Computed values

With r2SCAN-L, we obtain for tetragonal Cr₂B (P = 1.5 GPa) a mean atomic volume of 9.2 Å³ per atom. In the lab, Cr2B (I4/mcm) at ambient pressure shows a volume of 9.67 Å³/atom (diffraction).